{"formula": "AuCu3Sn4", "sg": "C2/m", "case": "(010) surface, 10.5 Å film", "xc": "DFT-PBEsol", "calculated energy gap [eV]": 0.00}
{"formula": "monoclinic ordered GeS₀.₂₅Se₀.₂₅Te₀.₅", "sg": "Cm", "xc": "HSE06@PBE", "calculated energy gap [eV]": 0.41}
{"formula": "1T-HfSe2", "sg": "P-3m1", "case": "sheet, 2 layers", "xc": "HSE06@PBE", "calculated energy gap [eV]": 1.35, "expt.": "bulk HfSe2 (1T octahedral layered, P-3m1): band gap = 1.13 eV"}
{"formula": "hexagonal MgYAg", "sg": "P6̄2m", "case": "(101̄0) slab, 13.1 Å thick film", "xc": "optB88-vdW", "calculated energy gap [eV]": 0.00}
{"formula": "Ga4GeS8", "sg": "C2/m", "case": "(110) surface, 7.0 Å film", "xc": "HSEsol", "remark": "doubtful: the cells may differ in a second way, such as a distortion that only some of them made, so their differences needn't come from the stated change", "calculated energy gap [eV]": 2.94}
{"formula": "rhombohedral BiSbI₆", "sg": "R3", "xc": "HSE06@PBE", "calculated energy gap [eV]": 2.71}
{"formula": "tetragonal bismuth oxide bromide", "xc": "PBE0@PBE", "calculated energy gap [eV]": 3.74, "expt.": "band gap = 2.79 eV (tetragonal layered BiOBr, powder, UV-visible diffuse reflectance)"}
{"formula": "monoclinic ZrSnS₄", "sg": "P2/m", "case": "2D sheet, 1-layer", "xc": "DFT-HSE06", "calculated energy gap [eV]": 1.09}
{"formula": "rhombohedral GaBP₂", "sg": "R3m", "xc": "HSE06@PBE", "calculated energy gap [eV]": 1.07}
{"formula": "GeSb2Se2Te2", "sg": "R3m", "xc": "SCAN", "calculated energy gap [eV]": 0.31}
{"formula": "Bi2Sb2Se3TeS2", "sg": "Pm", "case": "sheet, 2 layers", "xc": "PBE+D3(BJ)", "calculated energy gap [eV]": 0.39}
{"formula": "CsCl-type iron monoaluminide", "case": "(1 1 0) slab, 4.0 Å thick film", "xc": "DFT (LDA)", "calculated energy gap [eV]": 0.00, "expt.": "bulk FeAl (Pm-3m): band gap = 0 eV (metallic, no gap)"}
{"formula": "BiSbSTe2", "sg": "C2/m", "case": "sheet, 2 layers", "xc": "PBE0@PBE", "calculated energy gap [eV]": 1.24}
{"formula": "CdZnSnO4", "sg": "Imma", "xc": "HSE06@PBE", "calculated energy gap [eV]": 1.78}
{"formula": "rutile titanium dioxide", "sg": "P4₂/mnm", "case": "(1 0 0) slab, 6.9 Å thick film", "xc": "DFT-PBEsol", "calculated energy gap [eV]": 2.18, "expt.": "bulk TiO2 (rutile, P42/mnm): band gap = 3.03 eV"}
{"formula": "monoclinic InGaS₃", "sg": "C2/m", "case": "(1 0 0) slab, 8.0 Å thick film", "xc": "DFT-PBEsol", "calculated energy gap [eV]": 1.48, "expt.": "bulk InGaS3 (P61): band gap = 2.73 eV (imaging spectroscopic ellipsometry)"}
{"formula": "PtCu2", "sg": "I4/mmm", "case": "(001) surface, 19.6 Å film", "xc": "DFT-PBE", "calculated energy gap [eV]": 0.00}
{"formula": "bcc iron", "case": "(1 1 0) slab, 7.9 Å thick film", "xc": "DFT-r2SCAN", "calculated energy gap [eV]": 0.00, "expt.": "bulk Fe (Im-3m): band gap = 0 eV (a metal, no gap)"}
{"formula": "GeSi2N4", "sg": "P21/m", "case": "(010) surface, 5.9 Å film", "xc": "PBE0@PBE", "calculated energy gap [eV]": 3.72}
{"formula": "cubic V₁₂FeCoNi₂", "sg": "Fm3̄", "xc": "DFT-PBEsol", "calculated energy gap [eV]": 0.00}
{"formula": "CuAu-ordered AlGaAs2", "sg": "P-4m2", "xc": "DFT-PBE", "calculated energy gap [eV]": 0.85}
{"formula": "orthorhombic ordered W₀.₈Mo₀.₂", "sg": "Fmmm", "case": "(0 1 0) slab, 9.0 Å thick film", "xc": "DFT-PBE", "calculated energy gap [eV]": 0.00}
{"formula": "beta-tin nitride", "case": "(0001) slab, 8.6 Å thick film", "xc": "DFT-PBE", "remark": "doubtful: the gap is so narrow that the bands may be crossed or inverted", "calculated energy gap [eV]": 0.08, "expt.": "bulk Sn3N4 (γ, spinel, Fd-3m): band gap = 1.55 eV"}
{"formula": "rhombohedral sodium niobate", "sg": "R3c", "xc": "DFT-PBEsol", "calculated energy gap [eV]": 2.67, "expt.": "NaNbO3 (Pbcm): band gap = 3.4 eV (approximate typical value)"}